First-principles data

LaBe3H9 in C222_1 by r²SCAN -> ΔH_f -0.2 eV per atom
RhZnP in Pnma by r²SCAN -> ΔH_f -0.4 eV per atom
Ba7SrMn4O12 in Pm by r2SCAN+U -> crystallographic density D_x 5.80 g/cc
Ta3W4C3 in P4/nmm by r²SCAN -> ΔH_f -0.4 eV per atom
AlSbTe3 in R3m by r2SCAN+rVV10 -> atomic volume 33 Å3/atom
Rb2NaNbF6 in P2_1/c by r²SCAN -> crystallographic density D_x 4.11 g/cc, energy above the lowest-energy combination of other phases 20 meV atom⁻¹, E_coh 4.48 eV per atom
MgCdSn2P4 in I-4 by r2SCAN+rVV10 -> atomic volume 25 Å3/atom
(001) Co4GeP3 surface in P2_1/m by r²SCAN -> adsorption energy of intact H2 (r²SCAN) -0.36 eV
YScS3 in R3c by evGW0 -> calculated band gap 3.8 eV
(110) AgHg2AlTe4 surface in I-42m by r²SCAN -> E_surf 0.2 J m-2
Li3(CO3)(OH) in P-1 by HSE06+D3 -> ΔH_f -1.9 eV per atom
CaGeO3 in R-3c by r²SCAN -> ΔH_f -2.5 eV per atom [measured: CaGeO3 (triclinic, P-1): formation enthalpy -1285.3 kJ/mol (298 K)]
UZrC2 in I4_1/amd, neutral vacant C site (Va_C), carbon-rich environment by r²SCAN -> energy of formation 1.8 eV
(100) ordered Zr0.5Ti0.5Co2 surface in F-43m by r²SCAN -> WF 4.2 eV
(10-14) NaSc(CO3)2 surface in R-3 by r²SCAN -> E_surf 0.6 J m-2
Li3VO4 in Pmn2_1 by r2SCAN+U -> calculated band gap 4.5 eV [measured: optical gap 3.87 eV (single crystal, UV-visible transmission edge)]